Computed values

ordered InP₀.₅As₀.₅ in No. 115; GGA-PBEsol; unit-cell edge length a 4.223 Å; length of lattice vector c 5.969 Å
CaBGeP in No. 129; GGA-PBEsol; unit-cell edge length a 3.986 Å; length of lattice vector c 8.966 Å; density 3.602 g/cm3; avg. NN distance r_NN 2.231 Å; smallest interatomic separation 1.891 Å
ordered SnS₁.₇₅Se₀.₂₅ in No. 160; GGA-PBE; unit-cell edge length a 7.533 Å; length of lattice vector c 18.23 Å
ordered W₀.₅Mo₀.₅Se₂ in No. 187, Bi atom occupying a Mo lattice site, (0001)-oriented, in-plane biaxial strain of +2.4%, 1 of 4 sites doped; PBE+D3(BJ); unit-cell edge length a 3.358 Å; length of lattice vector c 12.69 Å; average distance from the impurity site to the 6 nearest atoms 2.762 Å; ΔV/V (per-atom volumes) 0.320 %
ordered NaTa₀.₅Nb₀.₅O₃ in No. 5, Hg atom occupying a Na lattice site (site 2 of 2), doped with 25% mercury; GGA-PBE; unit-cell edge length a 5.259 Å; unit-cell parameter b 9.732 Å; length of lattice vector c 5.814 Å; average distance from the impurity site to the 7 nearest atoms 2.732 Å; ΔV/V (per-atom volumes) 5.470 %
LaAg₂Mg in No. 225; r²SCAN; unit-cell edge length a 7.235 Å; density 6.646 g/cm3; avg. NN distance r_NN 3.133 Å; average distance between Mg and its 8 nearest neighbours 3.133 Å
HfSi (hafnium monosilicide) in No. 194; GGA-PBE; unit-cell edge length a 3.737 Å; length of lattice vector c 6.649 Å; density 8.532 g/cm3; avg. NN distance r_NN 2.724 Å; smallest interatomic separation 2.724 Å; vs lab value: HfSi (FeB type, Pnma): density 10.27 g/cm³
CdPSe₃ in No. 148; r²SCAN+D3(BJ); unit-cell edge length a 6.518 Å; length of lattice vector c 20.13 Å; vs lab value: a = 6.51 Å
Ba₂LaNbO₆ in No. 12, F atom occupying an O lattice site (3-fold site), sublattice concentration 1/18; GGA-PBE; unit-cell edge length a 10.63 Å; unit-cell parameter b 6.136 Å; length of lattice vector c 6.202 Å; d_avg (doped site to nearest atom) 2.303 Å; ΔV/V (per-atom volumes) 0.774 %
In₆P₅As in No. 156, Se atom occupying a P lattice site (site 5 of 5), sublattice concentration 1/15; GGA-PBE; unit-cell edge length a 4.260 Å; length of lattice vector c 20.87 Å; average distance from the impurity site to the 4 nearest atoms 2.771 Å; ΔV/V (per-atom volumes) 1.673 %
NbWMo₂Se₈ in No. 25; r²SCAN+D3(BJ); unit-cell edge length a 3.341 Å; unit-cell parameter b 12.90 Å; length of lattice vector c 5.790 Å
Ruddlesden-Popper barium orthostannate; LDA; unit-cell edge length a 4.103 Å; length of lattice vector c 13.12 Å; density 6.877 g/cm3; avg. NN distance r_NN 2.206 Å; smallest interatomic separation 2.048 Å; vs lab value: a = 4.13, c = 13.27 Å; Ba2SnO4 (I4/mmm): density 6.4 g/cm³ (nanostructure, experimental, nanocrystalline powder, hydrostatic in toluene)
ZnFe₂HfO₆ in No. 146; GGA-PBE; unit-cell edge length a 5.208 Å; length of lattice vector c 14.06 Å
ordered CaInSb₀.₂₅As₀.₇₅ in No. 160, Si atom occupying a Sb lattice site, sublattice concentration 1/4; GGA-PBEsol; unit-cell edge length a 8.354 Å; length of lattice vector c 16.33 Å; average distance from the impurity site to the 7 nearest atoms 2.941 Å; ΔV/V (per-atom volumes) -0.791 %
SnSi₂Ge₃ in No. 156, Al atom occupying a Sn lattice site, sublattice concentration 1/4; GGA-PBE; unit-cell edge length a 4.054 Å; length of lattice vector c 10.12 Å; average distance from the impurity site to the 4 nearest atoms 2.475 Å; ΔV/V (per-atom volumes) -2.191 %
NbMoS₄ in No. 187; PBE+D3(BJ); unit-cell edge length a 3.224 Å; length of lattice vector c 11.97 Å
ordered WSe₀.₂₅Te₁.₇₅ in No. 6; rVV10; unit-cell edge length a 6.173 Å; unit-cell parameter b 3.565 Å; length of lattice vector c 14.18 Å
ordered Ta₀.₅Nb₀.₅Al₃ in No. 12, In atom occupying an Al lattice site (next to 8 Al, 2 Nb and 2 Ta), sublattice concentration 1/36; GGA-PBEsol; unit-cell edge length a 9.375 Å; unit-cell parameter b 3.841 Å; length of lattice vector c 7.677 Å; average distance from the impurity site to the 12 nearest atoms 2.862 Å; ΔV/V (per-atom volumes) 0.924 %
ordered NbS₁.₅Te₀.₅ in No. 31; PBE+D3(BJ); unit-cell edge length a 3.281 Å; unit-cell parameter b 5.897 Å; length of lattice vector c 12.77 Å; density 5.507 g/cm3; avg. NN distance r_NN 2.513 Å; average interlayer spacing 6.383 Å
CoCu₂ in No. 225; GGA-PBEsol; unit-cell edge length a 5.433 Å
chalcopyrite CuGaSe2 in I-42d, Zn substituting for Ga, 1 in 8; GGA-PBE; unit-cell edge length a 5.655 Å; length of lattice vector c 11.32 Å; average distance from the impurity site to the 4 nearest atoms 2.475 Å; ΔV/V (per-atom volumes) -0.303 %
ordered Ba₀.₅Sr₀.₅TiO₃ in No. 123; LDA; unit-cell edge length a 3.895 Å; length of lattice vector c 7.785 Å; density 5.858 g/cm3; avg. NN distance r_NN 2.096 Å; average distance between Sr and its 12 nearest neighbours 2.723 Å
Heusler VFe₂Al, Zn atom occupying a Fe lattice site, sublattice concentration 1/16; GGA-PBEsol; unit-cell edge length a 5.662 Å; average distance from the impurity site to the 8 nearest atoms 2.492 Å; ΔV/V (per-atom volumes) 1.202 %
ordered Cd₀.₂₅Hg₀.₇₅Te in No. 25, Ga atom occupying a Hg lattice site (site 1 of 4), doped with 8.33% gallium; r²SCAN; unit-cell edge length a 4.625 Å; unit-cell parameter b 18.81 Å; length of lattice vector c 6.512 Å; average distance from the impurity site to the 4 nearest atoms 2.694 Å; ΔV/V (per-atom volumes) -0.097 %